First-principles data

ordered Ge₁.₅Si₁.₅N₄ (No. 44) was studied in r²SCAN, where its lattice constant a equals 5.630 Å, its lattice constant b equals 5.654 Å, its lattice constant c equals 7.981 Å, its density equals 5.414 g/cm³, its mean distance to the nearest neighbour equals 1.853 Å and its shortest distance from N to its first shell of neighbours equals 1.789 Å. Within GGA-PBE, YNbO₄ (yttrium niobate) (No. 65) is found to have an electron effective mass of 0.90 m_e. Within rVV10, PbGeSe₃ (No. 156) is found to have a bulk modulus of 45 GPa. BiScO₂Te (No. 107) (at the lattice parameters of ScBiO₂Se) was studied in MACE-MPA-0+D3(BJ) (machine-learned potential) (remark: without LO-TO splitting), where its highest zone-center phonon equals 508 cm-1. SrBaRu2O6 (Fm-3m) (-1.5% biaxial strain in the (001) plane) was studied in GGA-PBE (remark: doubtful), where its largest spin moment on one atom equals 0.887 μB. Within GGA-PBEsol, Pd4FePt3 (I4/mmm) is found to have a calculated band gap of 0.0 eV. GaInPAs (No. 156) was studied in PBE+D3, where its formation energy equals -0.3 eV/atom. WReS2Se2 (P-6m2) (at 4 GPa) was studied in LDA (remark: doubtful), where its density of states at the Fermi level equals 0.814 states/eV per atom. Within PW91, TiVGa5 (Pmc21) (+2% biaxial strain in the (010) plane) is found to have a density of states within about 0.4 eV of the Fermi level of 0.509 states/eV per atom. Within GFN1-xTB (tight binding), B₃N₂As (No. 8) is found to have an electron effective mass of 0.62 m_e. A sheet of Hf3TiSSe7 (+1% biaxial strain in its plane) was studied in LDA, where its calculated band gap equals 0.1 eV. Within GGA-PBE, SnMg₂SiN₄ (No. 5) (at 4 GPa) is found to have a volume of 12 Å³/atom. OsCrO₅ (No. 15) was studied in PBE+U, where its lattice constant a equals 13.13 Å, its lattice constant b equals 12.76 Å, its lattice constant c equals 5.348 Å and its β of the conventional cell equals 90.40 °. In₄TeSeS₂ (No. 6) (-1.5% equibiaxial strain in (001)) was studied in GGA-PBEsol, where its energy relative to the unstrained cell equals 2.126 meV/atom and its mean in-plane stress, positive in tension equals -0.870 GPa. CuSe (copper(II) selenide) (No. 225) was studied in GGA-PBEsol, where its volume equals 16 Å³/atom. As measured, CuSe (P63/mmc) has a volume of 19.31 Å³/atom (diffraction). Within r²SCAN, VZrO₄ (No. 26) (NM calculation) is found to have a density of states within about 0.4 eV of the Fermi level of 0.401 states/eV per atom and an energy relative to the ferromagnetic start of 350.6 meV per V atom. Within LDA, Zr₃HfBa₄O₁₂ (No. 229) is found to have a calculated smallest direct gap of 3.271 eV. Zn₂HgPSb (No. 99) was studied in GGA-PBEsol, where its calculated band gap equals 0.0 eV. Within GFN1-xTB (tight binding), W4Se7Te (P3m1) (-1.5% biaxial strain in the (0001) plane) is found to have an electron effective mass of 0.49 m_e. NiPtGeSi (No. 31) (ε = +3% along [010], all other strain components zero) was studied in PET-OMat-S (machine-learned potential), where its energy relative to the unstrained cell equals 7.985 meV/atom and its uniaxial stress, positive in tension equals 5.600 GPa. MnTe (P63/mmc) (at 4 GPa) was studied in r²SCAN, where its mean Fermi velocity equals 3.896 10⁵ m/s and its largest spin moment on one atom equals 3.878 μB. Experimentally, MnTe (P63/mmc) has an ordered moment of 4.62 μB (for Mn, at 2 K, by neutron diffraction, on a single crystal). Sb₂Se₃ (antimony selenide) (No. 62) (uniaxially strained by -1.5% along [001]) was studied in HSE06@PBE, where its calculated band gap equals 1.1 eV. As measured, unstrained Sb2Se3 (orthorhombic, Pnma) has a band gap of 1.2 eV. CoRuBa₂O₆ (No. 156) was studied in PBE+U, where its formation energy equals -2.2 eV/atom. Within GGA-PBEsol, Fe (iron) (No. 213) is found to have a density of 8.606 g/cm³, a mean distance to the nearest neighbour of 2.358 Å, a lattice constant a of 5.995 Å and a mean distance from the Fe site to its 12 nearest neighbours of 2.479 Å. As measured, Fe (α (bcc), Im-3m) has a density of 7.86 g/cm³. Within HSE06, zinc-blende aluminum phosphide (No. 216) (+0.8% equibiaxial strain in (001)) is found to have a calculated band gap of 2.3 eV. Experimentally, unstrained AlP (zincblende, F-43m) has a band gap of 2.45 eV (298 K, indirect). Within MACE-MPA-0 (machine-learned potential), Mo₂W₂GeSi₇ (No. 6) is found to have a shear modulus (Hill average) of 182.1 GPa and a Young's modulus (Hill average) of 444.4 GPa. zinc-blende CdTe (F-43m) (+0.75% biaxial strain in the (001) plane) was studied in GGA-PBEsol, where its volume equals 34 Å³/atom. Measurements on unstrained CdTe (F-43m) find a volume of 34.01 Å³/atom (diffraction). Within PET-MAD-S 1.6 (machine-learned potential), ZnPb₂Se₃ (No. 164) is found to have an elastic constant C11 of 64.71 GPa, an elastic constant C12 of 59.32 GPa, an elastic constant C13 of 44.08 GPa, an elastic constant C33 of 93.39 GPa and an elastic constant C44 of 23.30 GPa. Within GGA-PBEsol, Sr2TiTaO6 (P4/mmm) is found to have a density of 6.645 g/cm³, a mean distance to the nearest neighbour of 2.126 Å, a lattice constant a of 3.966 Å, a lattice constant c of 7.944 Å and a mean distance from the Ti site to its 5 nearest neighbours of 1.983 Å. B2 AuMg (No. 221) was studied in optB88-vdW, where its density of states within about 0.2 eV of the Fermi level equals 0.279 states/eV per atom and its mean Fermi velocity equals 13.15 10⁵ m/s. Within GGA-PBEsol, MgNiCr4O8 (F-43m) (+3.6% biaxial strain in the (111) plane) (remark: doubtful: a reported test of magnetic order or of stability may not show what is said of it) is found to have a magnetic moment of 0.9 μB/atom. HfGe₂SiO₈ (No. 6) was studied in GGA-PBEsol, where its volume equals 10 Å³/atom.